Computed values

We ran r2SCAN+D4 on CdXe2Br2 (#164) and found that its volume is 40 Å³ per atom.

When SrTi(BO3)2 (#176) is calculated with r2SCAN, the bulk modulus is 120 GPa.

We ran r2SCAN+rVV10 on TaSiI3Cl5 (#6) and found that its theoretical least direct gap is 1.56 eV.

When MoReB (P4/mbm) is calculated with PBE, the magnetic moment is 0.0 μB per atom.

We ran r2SCAN on V2Al (#139) and found that its magnetic moment is 0.0 μB per atom.

When BrCl (P-1) is calculated with r2SCAN+rVV10, the density is 3.31 g/cm³, the energy above competing phases is 79 meV/atom and the cohesive energy is 1.45 eV/atom.

When RbNaIrO4 (#15) is calculated with r2SCAN+rVV10, the density is 5.67 g/cm³, the energy above competing phases is 50 meV/atom and the cohesive energy is 4.26 eV/atom.

We ran r2SCAN on BaTiF5 (Imma) and found that its volume is 16 Å³ per atom.

We ran r2SCAN+U on Ba2YNiO6 (#225) and found that its density is 6.25 g/cm³, its energy above competing phases is 109 meV/atom and its states at Fermi level is 0.46 per eV per atom.

When LiAsTeS (Pm) is calculated with r2SCAN+D4, the volume is 24 Å³ per atom.

When CrSbO3 (#160) (double counting: following, kelvin: 600) is calculated with PBEsol+DMFT at 600 K, paramagnetic, the gap of the paramagnet by DMFT is 2.1 eV, the paramagnet's largest lasting local moment along one axis by DMFT is 2.9 μB and the largest instantaneous local moment along one axis by DMFT is 3.05 μB.

We ran r2SCAN on Rb2Fe4O9 (#166) (remark: the magnetic order is undecided) and found that its largest atomic moment is 3.11 μB, its magnetisation is 0.10 T, its size of the spin polarisation at Fermi level is 100 % and its lead of parallel spins over the best other order is -47 meV per magnetic atom.

When GeSeS (#25) is calculated with r2SCAN+rVV10, the volume is 24 Å³ per atom.

We ran r2SCAN on Na8ZrO6 (R-3) and found that its magnetic moment is 0.0 μB per atom.

We ran r2SCAN on Ba2InTaO6 (Fm-3m) and found that its energy to give off O2 is 7.28 eV per molecule and its mass that the first step gives off as O2 is 4.2 %.

We ran r2SCAN+U on NaPt2CrO6 (#193) (remark: the magnetic order is undecided) and found that its magnetic moment is 0.3 μB per atom.

When Re2OsC (#164) is calculated with r2SCAN, the shear modulus is 245 GPa and the Young's modulus is 613 GPa.

When AgCu3Cl4 (#121) is calculated with HSEsol, the theoretical least direct gap is 2.10 eV, the density is 4.44 g/cm³ and the energy above competing phases is 8 meV/atom.

When LiScPdSn (#216) is calculated with PBE, the density is 6.60 g/cm³, the energy above competing phases is -82 meV/atom and the cohesive energy is 3.94 eV/atom.

Experiment gives BiTaO4 (Pnna) a volume of 13.72 Å³/atom (diffraction). When BiTaO4 (#88) is calculated with HSE06+D3, the volume is 13 Å³ per atom.

When Na2SbBr5 (#5) is calculated with r2SCAN+rVV10, the theoretical band gap is 1.6 eV.

We ran HSE06 on BaSi3P2S4 (P1) and found that its theoretical least direct gap is 2.43 eV.

When NaYO2 (#160) is calculated with HSE06, the formation energy is -2.9 eV per atom.

We ran r2SCAN on La3TlAs (#194) and found that its volume is 31 Å³ per atom.